r²SCAN run on Cs2 H2 S1 Se1 [P1̄] finished: volume = 32.8 Å³ per atom
r²SCAN run on Ga5AlN3As3 [P31m] finished: volume = 16.5 Å³ per atom
rev-vdW-DF2 run on Pt3 Se5 Te1 [Cm] finished: volume = 21.5 Å³ per atom
PET-MAD-S 1.6+D3(BJ) (machine-learned potential) run on In3PAs2 [I-4m2] finished: volume = 27.1 Å³ per atom
PET-OMat-S (machine-learned potential) run on Mo1 O10 V2 W1 [P4̄] finished: volume = 14.9 Å³ per atom
r²SCAN run on Ba2 Ge6 Ni1 Pt1 [Amm2] finished: volume = 20.9 Å³ per atom
r²SCAN run on Y2AlCoIr2 [C2/m] finished: volume = 17.2 Å³ per atom
AM05 run on ordered Mg₀.₂₅Zn₀.₇₅O [Pmmm] finished: volume = 9.7 Å³ per atom
r²SCAN run on Ca4 Ge1 Se1 Te4 [I4] finished: volume = 30.9 Å³ per atom
PET-OMat-S (machine-learned potential) run on Fe4 Ga1 V2 W1 [Pmmm] finished: volume = 12.4 Å³ per atom
PET-OMAD-S (machine-learned potential) run on Nb2 Ta6 Ti1 [P3̄m1] finished: volume = 17.5 Å³ per atom
r²SCAN run on Au2 Hg1 S1 Si1 Te3 [Cm] finished: volume = 28.6 Å³ per atom
GGA-PBEsol run on Au2 Hg1 O4 [I4₁/a] finished: volume = 13.1 Å³ per atom
r²SCAN run on Al1 Ga1 O8 Sb2 [P2] finished: volume = 10.3 Å³ per atom
r2SCAN+rVV10 run on Co1 Ga2 Ru1 [Fm3̄m] finished: volume = 12.5 Å³ per atom
SG4 run on Na2 S4 Sb1 Sc1 [P2/m] finished: volume = 21.0 Å³ per atom
PET-OMat-S (machine-learned potential) run on Mo3 N4 Ta4 W1 [I4mm] finished: volume = 12.6 Å³ per atom
r²SCAN run on Ba2 Bi2 Zn1 [Ibam] finished: volume = 38.0 Å³ per atom [observed: volume = 36.96 Å³/atom (200 K, diffraction)]
r²SCAN run on Al2 Ir1 Ru3 Ta2 [P4mm] finished: volume = 14.6 Å³ per atom
MACE-MPA-0 (machine-learned potential) run on Mo1 O8 Tl2 W1 [Immm] finished: volume = 13.8 Å³ per atom
GGA-PBEsol run on As1 K4 P1 Zn1 [R3m] finished: volume = 34.5 Å³ per atom
revTPSS run on Ca1 Cs1 F2 H1 [P4/mmm] finished: volume = 19.0 Å³ per atom
PET-OMAD-S (machine-learned potential) run on Cu4Zn2Ge2S4Te3Se [P1] finished: volume = 21.4 Å³ per atom
r²SCAN run on Ba2CaBiO6 [R-3] finished: volume = 16.2 Å³ per atom